Computed values

When CaHf2P3 (space group P63/mmc) is calculated with r²SCAN, the volume is 20 Å³ per atom.
When skutterudite Co2Se3Sn3 is calculated with the study of doping limits (r2SCAN, against HSE06's band edges), the n-type doping limit below the conduction-band bottom is 0.01 eV and the p-type doping limit above the valence-band top is -0.58 eV.
When CaLu2Te4 (space group P2/m) is calculated with HSE06, the calculated least direct gap is 1.30 eV.
We ran RPBE on the (110) surface of Nb3Cu2 (space group I4/mmm) (slab: large) and found that its adsorption energy of H by RPBE is -0.97 eV, its adsorption energy of N by RPBE is -2.18 eV and its adsorption energy of H less that of N by RPBE is 1.217 eV.
We ran r²SCAN on HfO16Sn12Sr3 (space group P1) and found that its shear modulus is 16 GPa and its Young's modulus is 41 GPa.
We ran r²SCAN on the (21-1) surface plane of MoTaTi4 (space group C2/m) and found that its work function is 3.4 eV.
We ran r²SCAN on NdScO3 (space group Pnma) and found that its volume is 13 Å³ per atom. In the lab, it shows a volume of 12.91 Å³/atom (diffraction).
When orthorhombic BaCO3 (space group Pnma) is calculated with r2SCAN+rVV10, the formation energy is -2.5 eV per atom. Measurements on BaCO3 (Pnma) find a formation enthalpy of -1216.3 kJ/mol, or -2.5212 eV/atom (witherite, 298 K).
When the (110) surface plane of Nb3W5 (space group Im-3m) is calculated with r²SCAN (remark: on the NbW3 side of (110), nearest to W), the barrier to splitting gaseous H2 in r2SCAN is 0.032 eV.
When Cu2GeHgS3Se (space group Cm) is calculated with HSE06, the calculated band gap is 1.0 eV.
We ran r²SCAN on Zr15NiSi16 (space group Cm) and found that its density is 5.55 g/cm³, its energy above competing phases is 77 meV/atom, its cohesive energy is 6.02 eV/atom and its states at Fermi level is 0.33 per eV per atom.
We ran HSE06, as a correction to r2SCAN+U+rVV10 on the (011) surface of Ca3Mn2O7 (space group Cmc21) (remark: from the mean of two unlike faces) and found that its ionisation energy by HSE06 is 6.08 eV and its electron affinity by HSE06 is 3.37 eV.
We ran r2SCAN+rVV10 on As3SbSe6 (space group P21/m) and found that its formation energy is -0.1 eV per atom.
We ran r²SCAN on HfMg2Sc2 (space group P63/mmc) and found that its density is 4.44 g/cm³, its energy above competing phases is 41 meV/atom, its cohesive energy is 3.56 eV/atom and its states at Fermi level is 0.88 per eV per atom.
When Al6Fe6Sc (space group Immm) is calculated with r²SCAN, the shear modulus is 89 GPa and the Young's modulus is 217 GPa.
We ran an optimally tuned hybrid with spin-orbit coupling on O20Sn7Ti3 (space group Cmmm) and found that its calculated band gap is 4.2 eV.
When the (001) surface plane of CdTi (space group P4/nmm) is calculated with r²SCAN, the adsorption energy of whole H2O in r2SCAN is -0.28 eV.
When Ir2Ni3 (space group R-3m) is calculated with r²SCAN, the shear modulus is 138 GPa and the Young's modulus is 352 GPa.
We ran r2SCAN+rVV10 on ScWOs (space group Imma) and found that its net magnetic moment is 0.0 μB per atom.
We ran r2SCAN+rVV10 on pyrochlore Lu2O7Ti2 (space group Fd-3m) and found that its formation energy is -3.7 eV per atom.
We ran r²SCAN on the (010) surface of ScIrAl (space group Pnma) and found that its work function is 4.0 eV.
We ran HSE06 on B2C6Ca (space group P6/mmm) and found that its net magnetic moment is 0.0 μB per atom.
We ran r²SCAN on Ag6InMg2 (space group I4/mmm) and found that its density is 8.25 g/cm³, its energy above competing phases is 29 meV/atom, its cohesive energy is 2.66 eV/atom and its states at Fermi level is 0.27 per eV per atom.
When CuInSnS4 (space group I-4) (elements: metals) is calculated with r2SCAN+rVV10, the energy of the cheapest swap of two unlike atoms is 0.32 eV.
We ran r2SCAN+rVV10 on As2Ba2Ge (space group P21/c) and found that its elongation of the equilibrium shape is 1.02, its flatness of the equilibrium shape is 1.08, its share of the equilibrium shape on its main form of face is 21 %, its mean surface energy of the equilibrium shape is 0.65 J/m², its formation energy of a 5 nm particle is -0.951 eV per atom and its sphericity of the equilibrium shape is 0.94.
We ran r²SCAN on a neutral vacant O site (Va_O) in Co4CuGaO8 (space group F-43m) and found that its change of the net moment by a vacancy is 0.00 μB.
We ran r²SCAN on Al7Mg2 (space group C2/m) and found that its formation energy is 0.0 eV per atom.
When HoZrN2 (space group R-3m) is calculated with r²SCAN, the formation energy is -2.0 eV per atom.
We ran r²SCAN on F6PbRb3 (space group P21/c) and found that its density is 4.49 g/cm³, its energy above competing phases is 46 meV/atom and its cohesive energy is 3.72 eV/atom.
When orthorhombic GdO3Sc is calculated with HSE06, the calculated least direct gap is 6.22 eV, the density is 6.65 g/cm³ and the energy above competing phases is 8 meV/atom. Experiment gives it a density of 6.638 g/cm³ (perovskite, from unit-cell volume).
When Na2LiNi3O6 (space group P-1) is calculated with r2SCAN+U, the bulk modulus is 129 GPa.
We ran a learned potential (on structures that it relaxed and DFT didn't) on Ga3AlN4 (space group Pm) (ion: Cu, by: interstitial, directions: 1) and found that its migration barrier for interstitial Cu along the easiest path, by a learned potential is 1.088 eV.